AlN (Fm-3m, no. 225)
functional: MACE-MPA-0 (machine-learned potential)
B0: 249 GPa
experiment: bulk modulus 221 GPa (rocksalt)

GeN₈Si₄Zr (Pm, no. 6)
functional: PET-OMAD-S (machine-learned potential)
B0: 194 GPa

HfN₃Ti₂ (P-3m1, no. 164)
functional: SevenNet-l3i5 (machine-learned potential)
B0: 267 GPa

STaTe₃W (Pm, no. 6)
functional: MACE-MPA-0 (machine-learned potential)
B0: 24 GPa

CoCu₂Ru (P3m1, no. 156)
functional: PET-OMat-S (machine-learned potential)
B0: 169 GPa

Co₄CuNi (Cm, no. 8)
functional: MACE-MPA-0 (machine-learned potential)
B0: 181 GPa

AsO₈PSc₂ (I-4m2, no. 119)
functional: DFT-PBEsol
B0: 160 GPa

Hf₃La₄O₁₄Zr (R-3m, no. 166)
functional: DFT-PBE
B0: 160 GPa

AuCuSn₈ (C222, no. 21)
functional: DFT-PBEsol
B0: 62 GPa

AlGaInO₆Sc (Cm, no. 8)
functional: MACE-MPA-0+D3(BJ) (machine-learned potential)
B0: 129 GPa

Co₃Ru (Pm-3m, no. 221)
functional: PET-OMat-S (machine-learned potential)
B0: 112 GPa

MgO (F-43m)
functional: DFT (LDA)
B0: 132 GPa
experiment: MgO (Fm-3m): bulk modulus 163.1 GPa (experimental value quoted from Sinogeikin and Bass)